Calculated properties

formula; space group; observed; method; result
CaCdO2; P4/mmm; -; DFT (r2SCAN); net magnetic moment μ 0.0 Bohr magnetons per atom
NaNiCuP₂; I4̄m2; -; DFT (r2SCAN); formation energy from the elements -0.4 eV/atom
LiNbMoO6; R3; -; hybrid DFT (HSE06); calculated band gap 4.1 eV
Li₂Rh₃B₂; Pbam; -; r2SCAN+rVV10; "degree of current spin polarization (negative when minority-spin dominated) 0.0 %; root mean square Fermi velocity 6.15 10⁵ m/s; minimum plasma frequency over all directions 3.57 eV; resistivity–mean free path product 22.3 10⁻¹⁶ Ω m²; resistivity times electron mean free path along the axis where the product is smallest 18.2 10⁻¹⁶ Ω m²; ρλ along the worst axis 27.2 10⁻¹⁶ Ω m²"
YbMgGe; Pnma; -; DFT (r2SCAN); calculated band gap 0.0 eV
K3ScSi2O7; P63/mmc; volume 14.28 Å³/atom (diffraction); DFT (r2SCAN); volume 14 Å³ per atom
Zn₂VN₃; Cmc2₁; -; DFT (LDA); net magnetic moment μ 0.0 Bohr magnetons per atom
BaPdP; P2₁3; -; DFT (r2SCAN); net magnetic moment μ 0.0 Bohr magnetons per atom
LiCoSi2; Cmcm; -; DFT-PBE; "density 3.94 g/cm^3; formation energy ΔEcp relative to the most competing phases 60 meV per atom; cohesive energy Ec 4.30 eV/atom; density of states at the Fermi level 0.41 per eV per atom"
Tl2GeAs2S6; P-3; -; rev-vdW-DF2; "density 5.14 g/cm^3; formation energy ΔEcp relative to the most competing phases 28 meV per atom"
LuAgCd3Se5; P3m1; -; hybrid DFT (HSE06); calculated band gap 1.6 eV
ordered La₃In₀.₅Ga₀.₅; P4/mmm; -; DFT-PBEsol; "logarithmic average phonon frequency ω_log 6.4 meV; intrinsic London penetration depth 84 nm; ξ_clean 11 nm; superconducting gap variation over the Fermi surface 20 %; product λ⟨ω²⟩ of EPC constant and mean square phonon frequency 105 meV²"